Simulation summary

BaPtSO$_{6}$ [P312, no. 149] by MS1 => volume 14 Å³/atom
rhombohedral LaFeO$_{3}$ by DFT-r2SCAN => volume 12 Å³/atom [experiment: LaFeO3 (Pnma): volume = 12.10 Å³/atom (50 K, diffraction)]
TiAgIn [P6$_{3}$/mmc, no. 194] by DFT-PBEsol => resistivity times mean free path, ρλ (in the basal plane) 27.53 10⁻¹⁶ Ω m², resistivity times mean free path, ρλ (along c) 4.788 10⁻¹⁶ Ω m², Poisson's ratio (Hill average) 0.307, longitudinal speed of sound in a polycrystal 4.647 km/s, transverse speed of sound in a polycrystal 2.453 km/s, elastic Debye temperature 310.8 K
ZrAuIn [P-6m2] by DFT-HSE06 (remark: doubtful: the cell's symmetry or starting geometry may have kept it from a lower structure) => formation energy -0.5 eV/atom
Sn3PtS6Se2 [P3m1] by TM (remark: doubtful: it includes the strain energy of another functional's geometry) => formation energy -0.5 eV/atom
epsilon-InSe by HSE06+D3 => lattice constant a 4.028 Å, lattice constant c 17.12 Å, density 5.352 g/cm³, mean distance to the nearest neighbour 2.640 Å, shortest distance from In to its first shell of neighbours 2.639 Å, longest distance from In to its first shell of neighbours 2.789 Å [experiment: a = 4.005, c = 16.64 Å (X-ray diffraction); InSe (phase not stated): density = 5560 kg/m³]
Mo3Ir [Pm-3n], at 5 GPa by DFT-r2SCAN => density of states within about 0.2 eV of the Fermi level 1.016 states/eV per atom
NaHSe [Amm2] by r2SCAN+rVV10 (remark: doubtful: this method may have relaxed the cell to another structure than the given one) => volume 19 Å³/atom
Sn3Ge3SeSTe4 [Cm] by DFT-r2SCAN => formation energy -0.2 eV/atom
TiGeO4 [Cmmm], at 15 GPa by DFT-HSE06 => calculated band gap 3.0 eV
ZrCuPdAl [F-43m] by DFT-r2SCAN => resistivity at 300 K 43 μΩ cm
Na$_{2}$PdC$_{2}$ [P$\bar{3}$m1, no. 164] by rMGGAC => calculated smallest direct gap 1.109 eV [experiment: smallest direct gap = 2.09 eV (powder, diffuse reflectance)]
Ta$_{2}$O$_{5}$ [Cmmm, no. 65], +3.6% shear, axes [100] and [010] by rev-vdW-DF2 => energy relative to the unstrained cell 0.703 meV/atom, shear stress 0.820 GPa
Hf2MoAu [Fm-3m] by PBEsol+DMFT => calculated band gap 0.0 eV
SrCu$_{2}$O$_{4}$ [I4$_{1}$/a, no. 88] by r2SCAN0 => calculated band gap 3.2 eV
Sc$_{2}$IrPd [P4/mmm, no. 123] by r2SCAN+SOC => density of states within about 0.2 eV of the Fermi level 0.426 states/eV per atom